Computed values

PET-OMat-S (machine-learned potential) predicts that GeSi5 (space group I-4m2) has a V/N of 20.9 Å^3/atom.
HSE06 hybrid DFT gives SrYAl$_{4}$ (space group F$\bar{4}$3m) (+1% (110) biaxial strain) a V/N of 22.1 Å^3/atom.
HISS predicts that SrZn$_{2}$AlGe (space group I4mm) has a V/N of 20.5 Å^3/atom.
DFT (PBEsol) gives Mg$_{3}$Se$_{2}$Te (space group Imm2) a V/N of 28.4 Å^3/atom.
DFT (PBEsol) predicts that Pb$_{2}$Sn$_{3}$HgS$_{6}$ (space group Cm) has a V/N of 24.2 Å^3/atom.
MS1 predicts that Na$_{3}$Ag$_{3}$Sb$_{2}$ (space group R$\bar{3}$m) has a V/N of 25.6 Å^3/atom.
DFT (PBEsol) gives Ca$_{2}$RhNiGe$_{2}$ (space group P$\bar{4}$m2) a V/N of 19.2 Å^3/atom.
SevenNet-l3i5 (machine-learned potential) predicts that Ta$_{5}$W (space group P$\bar{3}$m1) (external pressure of 16 GPa) has a V/N of 16.8 Å^3/atom.
r2SCAN meta-GGA predicts that SnAuAgIn (space group P4$_{2}$/mmc) has a V/N of 21.1 Å^3/atom.
DFT (PBEsol) gives Y$_{3}$AgAl$_{5}$ (space group P$\bar{6}$2m) a V/N of 20.5 Å^3/atom.
DFT-LDA gives Cs2SnBr2Cl2I2 (space group Fmmm) a V/N of 34.0 Å^3/atom.
HSE06 hybrid DFT predicts that ZnCrF$_{6}$ (space group R$\bar{3}$) (-2.4% strain applied along the [0001] axis) has a V/N of 12.9 Å^3/atom.
MS-PBEl predicts that HfTiAg (space group P4/nmm) has a V/N of 18.6 Å^3/atom.
SevenNet-0 (machine-learned potential) gives Rb$_{3}$LaF$_{6}$ (space group C2/m) a V/N of 23.8 Å^3/atom.
r2SCAN meta-GGA gives AgS2 (space group Cc) a V/N of 21.7 Å^3/atom.
WC predicts that RbScSbH (space group P3m1) has a V/N of 30.1 Å^3/atom.
PET-MAD-S 1.6 (machine-learned potential) predicts that Ta$_{2}$TiCo$_{9}$ (space group P$\bar{3}$m1) (-1.5% (0001) biaxial strain) has a V/N of 11.2 Å^3/atom.
SevenNet-0 (machine-learned potential) predicts that NaMoAl2F6 (space group Fm-3m) has a V/N of 16.1 Å^3/atom.
MACE-MPA-0 (machine-learned potential) gives NbNiGe (space group P4/nmm) a V/N of 14.6 Å^3/atom.
r2SCAN meta-GGA predicts that Sr$_{3}$Sc$_{2}$O$_{6}$ (space group I4/mmm) has a V/N of 15.0 Å^3/atom.
AM05 gives ScGe (space group P2$_{1}$/m) a V/N of 18.7 Å^3/atom.
vdW-DF2 gives Mg2ZnO3 (space group P4/nmm) a V/N of 10.2 Å^3/atom.
DFT-LDA predicts that Al$_{3}$Ge (space group Fm$\bar{3}$m) has a V/N of 16.8 Å^3/atom.
optPBE-vdW gives PtPdPb (space group C2/m) a V/N of 19.2 Å^3/atom.
MACE-MPA-0 (machine-learned potential) predicts that HfCoP (space group P-6m2) has a V/N of 14.2 Å^3/atom.
HSE06 hybrid DFT gives Al$_{8}$N$_{5}$P$_{3}$ (space group P3m1) a V/N of 13.6 Å^3/atom.
r2SCAN meta-GGA gives CuHgInTe$_{2}$S (space group P1) a V/N of 28.7 Å^3/atom.
DFT (PBEsol) predicts that Ba2HgSOBr2 (space group Cm) has a V/N of 29.9 Å^3/atom.
r2SCAN meta-GGA gives VIr$_{5}$ (space group Cmmm) a V/N of 14.0 Å^3/atom.
In the lab, unstrained Li2O (Fm-3m) shows a volume of 8.26 Å³/atom (diffraction). AM05 predicts that Li2O (space group Pnma) (-0.5% uniaxial strain along [010]) has a V/N of 7.9 Å^3/atom.
Measurements on unstrained TiSi2 (Fddd) find a volume of 14.14 Å³/atom (diffraction). HSE06 hybrid DFT predicts that C54 TiSi$_{2}$ (-1.2% strain applied along the [100] axis) has a V/N of 13.7 Å^3/atom.
HSE06 hybrid DFT gives ScTiAg$_{4}$ (space group P4/mmm) a V/N of 18.0 Å^3/atom.